Heusler InNi2Mg (space group Fm-3m) / PET-OMAD-S (machine-learned potential) (remark: without LO-TO splitting) / highest Γ-point phonon frequency 288 cm⁻¹
ditantalum boride (space group P-3m1) / DFT (PBE) (remark: without LO-TO splitting) / highest Γ-point phonon frequency 636 cm⁻¹
elpasolite cesium silver bismuth chloride, at 4 GPa / DFT (PBEsol) (remark: without LO-TO splitting) / highest Γ-point phonon frequency 325 cm⁻¹; vs experiment: Cs2AgBiCl6 (Fm-3m) at ambient pressure: highest zone-centre phonon = 282 cm⁻¹ (powder, Raman)
lanthanum silver antimonide LaAgSb2 (space group P4/nmm), at 4 GPa / DFT (PBEsol) (remark: without LO-TO splitting) / highest Γ-point phonon frequency 176 cm⁻¹; vs experiment: LaAgSb2 (P4/nmm) at ambient pressure: highest zone-centre phonon = 151 cm⁻¹ (single crystal, 295 K, Raman)
B3 aluminum antimonide, at 2 GPa / PET-OMAD-S (machine-learned potential) (remark: without LO-TO splitting) / highest Γ-point phonon frequency 324 cm⁻¹; vs experiment: AlSb (F-43m) at ambient pressure: highest zone-centre phonon = 319 cm⁻¹ (infrared reststrahlen reflectivity)
NaZn3 intermetallic (space group Pm-3m) / r2SCAN meta-GGA (remark: without LO-TO splitting) / highest Γ-point phonon frequency 243 cm⁻¹
L10 titanium aluminide, -3% biaxial strain in the (001) plane / r2SCAN meta-GGA (remark: without LO-TO splitting) / highest Γ-point phonon frequency 314 cm⁻¹
ZrNi2Si2 (space group I4/mmm) / PET-OMAD-S (machine-learned potential) (remark: without LO-TO splitting) / highest Γ-point phonon frequency 492 cm⁻¹